Simulation summary

monoclinic ordered In0.25Al0.375Ga0.375As (C2, #5) by AM05 (remark: doubtful: it includes the strain energy of another functional's geometry) -> ΔH_mix relative to InGa3As4 (Amm2) and InAl3As4 (Amm2) 2.573 meV atom⁻¹
trigonal ordered Ba0.5Ca0.5Ga2P2 (P-3m1, #164), (11-20) slab, thickness t = 7.9 Å by PBE -> surface formation energy 0.69 J/m2
monoclinic SiO2 (Cc, #9), (010) slab, thickness t = 13.1 Å by PBEsol -> calculated bandgap 1.61 eV [measured: bulk SiO2 (phase not stated): band gap 9.1 eV (298 K)]
baddeleyite-type TaNO, substitutional Cl on the O site (ClO), 1 of 8 replaced by PBE -> a-axis length 5.104 angstrom, b-axis length 5.125 angstrom, cell length c 5.280 angstrom, ⟨dNN⟩ (dopant site, 3-fold coordination) 2.376 angstrom, volume change per atom 4.111 %
Nb2C, thin (100)-oriented layer, roughly 11 angstroms thick by r2SCAN -> DOS near EF (about ±0.2 eV) 0.587 states/eV per atom
Pb4CdSnTe6 (P-3m1), Sb substituting for Pb (site 2 of 2), 1 in 12 by PBE -> a-axis length 4.587 angstrom, ⟨dNN⟩ (dopant site, 6-fold coordination) 3.156 angstrom, volume change per atom 0.524 %
monoclinic Sn3Pb5Se8 (P2/m, #10), neutral missing Se atom (VSe) (site 3 of 5), 32-atom supercell by PBEsol -> average outward relaxation of the first-neighbor shell around the defect -0.092 angstrom, greatest distance moved by any host atom 0.350 angstrom
Si9C (R3m), neutral Si vacancy (site 3 of 9), 40-atom cell by r2SCAN -> DOS near EF (about ±0.4 eV) 0.105 states/eV per atom
orthorhombic SnNiCu2 (Cmcm, #63) by PBE -> formation energy -0.06 eV per atom [measured: SnNiCu2 (alloy, Fm-3m): formation enthalpy -56.39 kJ/mol (298 K, tin solution drop calorimetry)]
zinc-blende HgSe (F-43m), (110) surface, 4.4 Å film by HSE06 -> CBM depth below vacuum 4.03 eV
orthorhombic In2Ni4Zr2CdAl (Amm2, #38) by MACE-MPA-0 (machine-learned potential) -> polycrystalline shear modulus in the Voigt-Reuss-Hill approximation 34.84 GPa, Young's modulus (Voigt–Reuss–Hill average) 94.11 GPa, maximum phonon frequency at Γ (simulation cell) 216.7 1/cm
LiNbS3 (R-3), (11-20) surface, 12.3 Å film by PBEsol -> mean NN distance 2.344 angstrom, distance between the top and bottom atomic planes of the slab 12.23 angstrom, separation of the closest pair of atoms 2.207 angstrom